Simulation summary

Within r2SCAN+rVV10, PbBi2S4 (No. 166) (remark: without LO-TO splitting) is found to have a highest-frequency Γ mode without LO–TO splitting of 261 cm-1. Within r2SCAN meta-GGA, WRe3AlB4 (No. 44) is found to have a ΔEf of -0.23 eV atom⁻¹. Within r2SCAN meta-GGA, HfTa15O35 (No. 1) (wavelength: 633, thickness: 10) is found to have a reflectance difference between polarizations at 633 nm of 30 points, a ⟨σ_abs⟩/V over the 400–700 nm band for a small sphere in H₂O of 8.9 μm² per μm³, a ⟨σ_abs⟩/V over the 700–1350 nm band for a small sphere in H₂O of 31.1 μm² per μm³ and a mean imaginary relative permittivity ε″ due to interband transitions in the 800–2500 nm range of 1.3. Mg2SbI (No. 166) was studied in r2SCAN+rVV10, where its crystallographic density Dx equals 4.14 g cm⁻³ and its energy of cohesion equals 2.70 eV atom⁻¹. TiSiTe (No. 129) was studied in linear response in r2SCAN, where its EPC constant λ calculated with r2SCAN equals 0.18. Within HSE06 hybrid DFT, Sr3BiN (No. 221) is found to have a calculated electronic band gap of 0.94 eV. When it is measured, the optical gap is 0.89 eV (at an unstated temperature, by diffuse reflectance, on a powder). Within r2SCAN meta-GGA, Li3Zn (No. 166) is found to have a ΔEf of -0.09 eV atom⁻¹. Na3Li3Al2F12 (Ia-3d) was studied in r2SCAN meta-GGA, where its ε∞ equals 1.84, its frequency of the lowest-lying optical mode equals 75 cm-1, its highest zone-centre vibrational frequency including the LO shift equals 706 cm-1 and its polar coupling factor 1/ε(∞) − 1/ε(0) equals 0.351.